Compound & Space group & Case & Functional & Remark & Result & lab value \\
\hline
BaHfAs2 & R-3m & (11-20) surface plane, 8.0-Å-thick slab & HISS+SOC & - & E_vac − E_CBM 2.82 eV & - \\
cerium monoxide & Fm-3m & neutral hydrogen interstitial (H(i)), 32-atom simulation cell & r²SCAN & - & maximum host-atom displacement 0.118 Å & - \\
CrPd5P & P4/mmm & neutral P-on-Cr antisite, 28-atom cell & PBEsol+DMFT & - & maximum long-time d-shell magnetic moment in the paramagnetic phase 4.416 μ_B; maximum equal-time d-shell moment 4.492 μ_B & - \\
In2AlAs3 & C222_1 & (1 1 0) surface plane, 11.3-Å-thick slab & WC & - & E_vac − E_CBM 3.71 eV & - \\
FePd3 & C2/m & - & TM & - & electronic density of states near the Fermi level (within about 0.4 eV) 0.831 states/eV per atom; spin polarization near the Fermi level -38.72 %; maximum atom-resolved spin moment 3.311 μ_B & FePd3 (Cu3Au type, Pm-3m): ordered moment = 2.7 μB (for Fe) \\
strontium metatantalate & P-31m & - & GGA-PBEsol & - & mean atomic volume 14.3 A^3/atom & SrTa2O6 (Pnma): volume = 13.12 Å³/atom (diffraction) \\
Rb2PdSe2 & Immm & neutral native palladium interstitial (Pd(i)), 35-atom simulation cell & HSE06 & - & computed largest energy gap near the Fermi level 1.406 eV; computed ε(lowest unoccupied) − ε(highest occupied) 1.406 eV & - \\
Cu2Cr3SbS8 & R-3m & zinc atom occupying a copper lattice site (Zn(Cu)), substituted fraction x = 1/4 & GGA-PBEsol & - & lattice parameter along the a axis 6.948 Å; cell length c 17.60 Å; average distance from the dopant site to its 4 nearest neighbors 2.321 Å; volume change per atom 1.449 % & - \\
Ag2ZnBr4 & P-42m & - & GFN1-xTB (tight binding) & - & hole effective mass m_h* harmonically averaged over directions 2.534 mₑ; isotropic shear modulus μ (Hill approximation) 4.57 GPa; VRH-averaged elastic modulus E 12.38 GPa; elastic stiffness constant C11 17.46 GPa; elastic stiffness constant C12 9.70 GPa; elastic stiffness constant C13 13.52 GPa & - \\
TaNb2Mo5 & I4/mmm & (100) surface, 6.7 Å film & GGA-PBEsol & - & electronic density of states near the Fermi level (within about 0.2 eV) 1.096 states/eV per atom & - \\
HgZn2O3 & Fdd2 & (0 1 0) surface plane, 15.3-Å-thick slab & r2SCAN+SOC & - & E_vac − E_CBM 5.23 eV & - \\
TaRu2 & I41/amd & (101) surface, 7.6 Å film & r²SCAN & - & electronic density of states near the Fermi level (within about 0.2 eV) 0.999 states/eV per atom & - \\
Mg6AuZn & C2/m & platinum atom occupying a gold lattice site (Pt(Au)), substituted fraction x = 1/4 & r²SCAN & - & electronic density of states near the Fermi level (within about 0.4 eV) 0.303 states/eV per atom & - \\
Sc2Ga2GeO8 & C2/m & neutral Sc interstitial, 26-atom cell & AM05 & - & M_tot per cell 0.978 μ_B; maximum atom-resolved spin moment 0.252 μ_B & - \\
TiMo11 & Cmmm & - & GGA-PBEsol & - & lowest zone-center optical phonon frequency (negative if imaginary) 147.5 1/cm & - \\
Mg2VO3 & C2/m & neutral Mg-on-V antisite, 48-atom cell, from the pure elements & HSE06 & doubtful: it includes the strain energy of another functional's geometry & E_f 1.09 eV & - \\
TiNbAlN & P-6m2 & - & GGA-PBEsol & - & bulk modulus B_0 182 GPa & - \\
SrRhGa3 & I4mm & (100) surface, 10.8 Å film & HSE06 & - & electronic density of states near the Fermi level (within about 0.2 eV) 0.412 states/eV per atom & - \\
Ba2LaRuO6 & R-3 & platinum atom occupying a ruthenium lattice site (Pt(Ru)), substituted fraction x = 1/4 & GGA-PBEsol & not the ground state & energy of substitution 1.41 eV & - \\
Cs2PdHgBr6 & I4/mmm & neutral palladium monovacancy (V(Pd)), 40-atom simulation cell & r²SCAN & - & M_tot per cell 2 μ_B; maximum atom-resolved spin moment 0.550 μ_B & - \\
Ti3Ni2Au3 & P-62m & hafnium atom occupying a titanium lattice site (Hf(Ti)), substituted fraction x = 1/9 & r2SCAN+rVV10 & doubtful: the average over energy may be far from the value at the Fermi level itself, and can even change the other way & electronic density of states near the Fermi level (within about 0.4 eV) 0.725 states/eV per atom & - \\
BaAl2Si2 & I4/mmm & (1 0 1) surface plane, 16.0-Å-thick slab & LDA & doubtful: it includes the strain energy of another functional's geometry & surface formation energy 0.92 J/m² & - \\
Ir2Co3 & I4/mmm & palladium atom occupying an iridium lattice site (Pd(Ir)), substituted fraction x = 1/10 & MACE-MPA-0 (machine-learned potential) & - & energy of substitution 0.36 eV & - \\
delafossite copper aluminum dioxide & R-3m & iridium atom occupying a copper lattice site (Ir(Cu)), substituted fraction x = 1/16 & r²SCAN & doubtful & maximum atom-resolved spin moment 0.940 μ_B & - \\